First-principles data

When HfTaN2 (space group #123) is calculated with r²SCAN+rVV10, the elastic shear modulus is 155 GPa and the Young's modulus (Y) is 402 GPa.
When a strontium atom occupying an yttrium lattice site in Ba2Y2O5 (space group #12) is calculated with r²SCAN, against HSE06's band edges, the acceptor level above the VBM is 1.11 eV and the ionization energy of the deepest defect level, measured from the nearer band edge is 1.11 eV.
When Ta2WBe2 (space group P4/mbm) is calculated with DFT-r2SCAN, the formation energy from the elements is -0.3 eV atom⁻¹.
When Tl2PbW2O8 (space group #166) is calculated with DFT-HSE06, the calculated bandgap is 4.5 eV.
We ran DFT-r2SCAN on ScReAl (space group #74) and found that its elastic shear modulus is 78 GPa and its Young's modulus (Y) is 201 GPa.
We ran r²SCAN+rVV10 on ordered HgTe0.875Se0.125 (space group #216) and found that its magnetic moment is 0.0 μB/atom.
When SrPbTi2O6 (space group Amm2) is calculated with r²SCAN+U, the first-step weight loss due to O2 release is 2.2 %.
We ran PBEsol against the same mixture relaxed again on Zr4GaN2 (space group #63) (compare: mixture) and found that its ΔE vs. competing-phase mixture (PBEsol) is 24 meV per atom.
When MgNi2Bi4 (space group #63) is calculated with r²SCAN+rVV10, the crystal density is 9.69 g/cm^3, the formation energy with respect to competing phases is -26 meV per atom, the cohesive energy (E_coh) is 3.23 eV atom⁻¹ and the DOS at EF is 0.41 per eV per atom.
We ran HSE06, as a correction to r²SCAN+rVV10 on the (001) surface of Sr2CaZr3O9 (space group P4/mmm) (remark: a learned potential puts a cut that couldn't be used 0.48 J/m² lower; the crystal distorts in a learned potential) and found that its HSE06 ionization potential is 5.52 eV and its HSE06 electron affinity is 0.64 eV.
When ordered Zr0.5Ti1.5Ge (space group #107) is calculated with DFT-r2SCAN, the elastic shear modulus is 71 GPa and the Young's modulus (Y) is 180 GPa.
We ran DFT-HSE06 on chalcopyrite CdSnAs2 and found that its calculated direct band gap is 0.27 eV and its calculated Eg^SOC is 0.19 eV. Measurements on it find a band gap of 0.26 eV.
When an interstitial carbon atom in Gd2Si2O7 (space group #14) is calculated with DFT-r2SCAN, the C-induced change in net cell magnetic moment (one atom added) is 0.00 Bohr magnetons.
When a (010) slab of Mn11Sb8 (space group #31) is calculated with DFT-r2SCAN, the E_surf is 0.5 J/m².
We ran QSGW on Mg3ZnTe4 (space group P-43m) and found that its minimum direct band gap (QSGW) is 3.89 eV.
We ran DFT-HSE06 on Sc2SnO5 (space group #15) and found that its calculated direct band gap is 4.23 eV.